First-principles data

At the Boltzmann equation in r²SCAN level, Sr3Ga3N5 (P-1, #2) shows a share of the lattice thermal conductivity that is tunnelling between modes at 300 K by the Boltzmann equation in r2SCAN of 9.40 %, a ratio of the best direction's lattice thermal conductivity to the worst's at 300 K by the Boltzmann equation in r2SCAN of 1.33, a lattice thermal conductivity in its worst direction at 300 K by the Boltzmann equation in r2SCAN of 3.26 W/(m K), a mean width of the phonons, as a share of their frequency, in r2SCAN at 300 K of 2.0 % and a mean lattice thermal conductivity at 300 K by the Boltzmann equation in r2SCAN of 3.67 W/(m K). At the Boltzmann equation in r²SCAN level, M-YTaO4 (C2/c) shows a share of the lattice thermal conductivity that is tunnelling between modes at 300 K by the Boltzmann equation in r2SCAN of 7.09 %, a ratio of the best direction's lattice thermal conductivity to the worst's at 300 K by the Boltzmann equation in r2SCAN of 1.48, a lattice thermal conductivity in its worst direction at 300 K by the Boltzmann equation in r2SCAN of 4.37 W/(m K), a mean width of the phonons, as a share of their frequency, at 300 K by the Boltzmann equation in r2SCAN of 2.17 % and a mean lattice thermal conductivity in r2SCAN at 300 K of 5.64 W/(m K). At the Boltzmann equation in r²SCAN level, In2GeTe (I-42d, #122) shows a share of the lattice thermal conductivity that is tunnelling between modes at 300 K by the Boltzmann equation in r2SCAN of 1.78 %, a ratio of the best direction's lattice thermal conductivity to the worst's at 300 K by the Boltzmann equation in r2SCAN of 1.11, a lattice thermal conductivity in r2SCAN at 300 K in the worst direction of 5.15 W/(m K), a mean width of the phonons, as a share of their frequency, at 300 K by the Boltzmann equation in r2SCAN of 0.99 % and a mean lattice thermal conductivity at 300 K by the Boltzmann equation in r2SCAN of 5.51 W/(m K). At the Boltzmann equation in r²SCAN level, AgGa3As2Se2 (P-4m2, #115) shows a share of the lattice thermal conductivity that is tunnelling between modes at 300 K by the Boltzmann equation in r2SCAN of 4.85 %, a ratio of the best direction's lattice thermal conductivity to the worst's at 300 K by the Boltzmann equation in r2SCAN of 3.27, a lattice thermal conductivity in its worst direction at 300 K by the Boltzmann equation in r2SCAN of 0.95 W/(m K), a mean width of the phonons, as a share of their frequency, at 300 K by the Boltzmann equation in r2SCAN of 2.95 % and a mean lattice thermal conductivity at 300 K by the Boltzmann equation in r2SCAN of 2.38 W/(m K). At the Boltzmann equation in r²SCAN level, ordered Cd0.2Zn0.8S (P3m1, #156) shows a share of the lattice thermal conductivity that is tunnelling between modes at 300 K by the Boltzmann equation in r2SCAN of 1.64 %, a ratio of the lattice thermal conductivity in r2SCAN at 300 K in the best direction to that in the worst of 1.79, a lattice thermal conductivity in r2SCAN at 300 K in the worst direction of 7.30 W/(m K), a mean width of the phonons, as a share of their frequency, in r2SCAN at 300 K of 1.8 % and a mean lattice thermal conductivity at 300 K by the Boltzmann equation in r2SCAN of 11.16 W/(m K). At the Boltzmann equation in r²SCAN level, Cd2OS (I-42d, #122) shows a share of the lattice thermal conductivity that is tunnelling between modes at 300 K by the Boltzmann equation in r2SCAN of 2.51 %, a ratio of the best direction's lattice thermal conductivity to the worst's at 300 K by the Boltzmann equation in r2SCAN of 1.09, a lattice thermal conductivity in its worst direction at 300 K by the Boltzmann equation in r2SCAN of 4.87 W/(m K), a mean width of the phonons, as a share of their frequency, at 300 K by the Boltzmann equation in r2SCAN of 1.26 % and a mean lattice thermal conductivity at 300 K by the Boltzmann equation in r2SCAN of 5.18 W/(m K). According to Boltzmann equation in r²SCAN, BaSnP (P4/nmm, #129) has a share of the lattice thermal conductivity that is tunnelling between modes at 300 K by the Boltzmann equation in r2SCAN of 6.94 % and a mean width of the phonons, as a share of their frequency, at 300 K by the Boltzmann equation in r2SCAN of 5.79 %. According to Boltzmann equation in r²SCAN, Cu2GeSeS2 (Imm2, #44) has a share of the lattice thermal conductivity that is tunnelling between modes at 300 K by the Boltzmann equation in r2SCAN of 2.12 % and a mean width of the phonons, as a share of their frequency, in r2SCAN at 300 K of 3.1 %. According to Boltzmann equation in r²SCAN+rVV10, Bi2GeO5 (Cmc21, #36) has a share of the lattice thermal conductivity that is tunnelling between modes at 300 K by the Boltzmann equation in r2SCAN of 21.78 %, a ratio of the best direction's lattice thermal conductivity to the worst's at 300 K by the Boltzmann equation in r2SCAN of 1.77, a lattice thermal conductivity in its worst direction at 300 K by the Boltzmann equation in r2SCAN of 1.29 W/(m K), a mean width of the phonons, as a share of their frequency, at 300 K by the Boltzmann equation in r2SCAN of 4.18 %, a mean lattice thermal conductivity at 300 K by the Boltzmann equation in r2SCAN of 1.79 W/(m K) and a mean lattice thermal conductivity in r2SCAN with dispersion forces at 300 K in grains of 20 nm of 1.215 W/(m K). At the Boltzmann equation in r²SCAN+D4 level, ScSbSe3 (P21/m, #11) shows a share of the lattice thermal conductivity that is tunnelling between modes at 300 K by the Boltzmann equation in r2SCAN of 2.83 %, a mean lattice thermal conductivity at 300 K by the Boltzmann equation in r2SCAN of 3.85 W/(m K), a mean width of the phonons, as a share of their frequency, in r2SCAN with dispersion forces at 300 K of 1.5 %, a lattice thermal conductivity in its worst direction at 300 K by the Boltzmann equation in r2SCAN of 0.90 W/(m K) and a ratio of the lattice thermal conductivity in r2SCAN with dispersion forces at 300 K in the best direction to that in the worst of 7. At the Boltzmann equation in r²SCAN level, Zn2Sn2AsP3 (C2, #5) shows a share of the lattice thermal conductivity that is tunnelling between modes at 300 K by the Boltzmann equation in r2SCAN of 0.26 %, a ratio of the best direction's lattice thermal conductivity to the worst's at 300 K by the Boltzmann equation in r2SCAN of 1.11, a lattice thermal conductivity in its worst direction at 300 K by the Boltzmann equation in r2SCAN of 25.01 W/(m K), a mean width of the phonons, as a share of their frequency, at 300 K by the Boltzmann equation in r2SCAN of 0.61 % and a mean lattice thermal conductivity at 300 K by the Boltzmann equation in r2SCAN of 26.22 W/(m K). When ZnSnP1.5As0.5 (alloy, I-42d) is measured, the thermal conductivity is 2.2 W/(m K) (300 K, flash thermal diffusivity). According to Boltzmann equation in r²SCAN, MgInGaTe4 (I-4, #82) has a share of the lattice thermal conductivity that is tunnelling between modes at 300 K by the Boltzmann equation in r2SCAN of 1.00 %, a ratio of the lattice thermal conductivity in r2SCAN at 300 K in the best direction to that in the worst of 1.11, a lattice thermal conductivity in r2SCAN at 300 K in the worst direction of 3.53 W/(m K), a mean width of the phonons, as a share of their frequency, in r2SCAN at 300 K of 1.0 % and a mean lattice thermal conductivity at 300 K by the Boltzmann equation in r2SCAN of 3.65 W/(m K).